First-principles data

## Sc2Nb2AuAg (Cm)
DFT (PBEsol) results
density of states N(E) averaged over approximately EF ± 0.4 eV: 0.800 states/eV per atom

## CdSc2Se4, sheet
DFT (PBE) results
E_vac − E_CBM: 4.12 eV

## FeSb2 (Pnnm)
PET-OMat-S (machine-learned potential) results
mean atomic volume: 20.4 A^3/atom
observed: volume 20.32 Å³/atom (diffraction)

## gallium(II) sulfide (GaS), freestanding sheet
optB88-vdW results
VBM depth below vacuum: 6.27 eV

## Zn2SeS (P3m1), superlattice with 4/4 periodicity
HSE06@PBE results
calculated energy gap: 2.48 eV

## CdZnSSe (R3m)
PBE+D3(BJ) results
mean atomic volume: 23.8 A^3/atom

## Sc2AlGaN4 (Cm), superlattice with 1/1 periodicity
DFT (PBE) results
remark: doubtful: it includes the strain energy of another functional's geometry
ΔHf: -1.17 eV atom⁻¹

## WSSe, sheet, two layers, parallel, S over a hollow
LAK results
calculated energy gap: 1.09 eV